First-principles data

SiSSe [P21/c] by LC-ωPBE -> calculated energy band gap 8.87 eV
monoclinic Ag₂SnSbTe₄ [P2/m] by LDA (VWN) -> calculated energy band gap 0.00 eV
orthorhombic TaNb₂Si₆ (tantalum niobium silicide) [I2₁2₁2₁], I212121 ordered phase, 33% dissimilar pairs by vdW-DF-cx -> calculated energy band gap 0.00 eV
hexagonal SnO₂ (tin oxide) [P6₂22] by PBEsol -> calculated energy band gap 1.97 eV [lab value: SnO2 (P42/mnm): band gap 3.6 eV (bulk)]
tetragonal Hg₄GeSTe₄ [I4mm] by HSE06 -> calculated energy band gap 0.00 eV
hexagonal Lu-Pt compound LuPt₅ [P6/mmm] by PBEsol -> calculated energy band gap 0.00 eV
orthorhombic PN₂F₅ [Immm] by evGW@r2SCAN -> calculated energy band gap 14.29 eV
1T-PtSe₂ [P3̄m1], -0.5% axial strain in the [112̄0] direction by MN12-L -> calculated energy band gap 0.00 eV [lab value: PtSe2 (1T, P-3m1): band gap 0.62 eV (film, bilayer, scanning tunneling spectroscopy)]
YAu3O6 [C2/m] by HSE06 -> calculated energy band gap 2.58 eV
orthorhombic Nb-W-Ta-Mo compound Nb₃W₆Ta₂Mo [Immm], at a pressure of 1.5 GPa by r2SCAN+SOC -> calculated energy band gap 0.00 eV
orthorhombic CdZn₂STe₂ [C222] by r²SCAN -> calculated energy band gap 0.29 eV
monoclinic PbTiGeO₅ [C2/c], at a pressure of 8 GPa by GLLB-SC -> calculated energy band gap 3.10 eV
monoclinic HfVS₃Se [Pm] by HSE06 (remark: doubtful) -> calculated energy band gap 0.22 eV
BaSrRhH5 [Imm2], +1.2% uniaxial strain along [100] by HSE06 (remark: doubtful: the k-points may have missed a band edge, or a crossing of bands) -> calculated energy band gap 1.01 eV
cubic Sc-Os compound ScOs₂ [Fd3̄m] by vdW-DF-cx -> calculated energy band gap 0.00 eV [lab value: ScOs2 (P63/mmc): band gap 0 eV (a metal, no gap)]
antiferroelectric PbZrO₃, (001) plane strained biaxially by +2% by HSE06 -> calculated energy band gap 3.87 eV
TiSb3P [Pm], +1% uniaxial strain along [010] by HSE06 -> calculated energy band gap 0.00 eV
rhombohedral Al₄N₃P [R3m] by r2SCAN+rVV10 -> calculated energy band gap 0.00 eV
monoclinic CGeSi₃ [C2/m], at a pressure of 4 GPa by GFN1-xTB (tight binding) -> calculated energy band gap 0.00 eV
monoclinic Mg-Rh-Pt compound MgRh₆Pt [C2/m], at a pressure of 7.5 GPa by r²SCAN -> calculated energy band gap 0.00 eV
FeAu9Cu2 [P4/mmm], on the lattice of FePt9Cu2 by PBEsol+DMFT -> calculated energy band gap 0.00 eV
NaCuSe [Cmme] by HSE06 -> calculated energy band gap 2.90 eV
monoclinic Zr₄Ta₂SiC₄ [C2/m] by HSE06 -> calculated energy band gap 0.00 eV
rhombohedral Fe-Ir-Zn compound FeIr₂Zn [R3̄m], AFM ↑↑↓↓ by HSE06 -> calculated energy band gap 0.00 eV
cubic KNaMnH₆ (potassium sodium manganese hydride) [F4̄3m] by N12-SX -> calculated energy band gap 4.11 eV
Cd4ZnHgSe5Te [Cm], +3% uniaxial strain along [001] by r²SCAN -> calculated energy band gap 0.42 eV
GeSb4STe6 [P-3m1] by HSE06 -> calculated energy band gap 0.48 eV
monoclinic Sc₅SiSeS₃ [Cm], (010) plane strained biaxially by -1.2% by PBEsol -> calculated energy band gap 0.00 eV
monoclinic Pt-Ni-Pd compound Pt₁₀NiPd [P2/m] by HSE06 -> calculated energy band gap 0.00 eV
cubic Rh-Fe compound RhFe₇ [Fm3̄m] by PBEsol+DMFT -> calculated energy band gap 0.00 eV
rhombohedral Hf₃TaSe₈ (hafnium tantalum selenide) [R3̄m] by BEEF-vdW -> calculated energy band gap 0.00 eV
monoclinic Al₃BN₂Sb₂ [Pm] by sX-LDA -> calculated energy band gap 0.00 eV